With r²SCAN+D3(BJ), we obtain for C6H8N2O3 (C2/c, No. 15) (at a pressure of 6 GPa) a volume per atom of 7 Å^3/atom. As measured, C6H8N2O3 (C2/c) at ambient pressure has a volume of 9.15 Å³/atom (120 K, diffraction).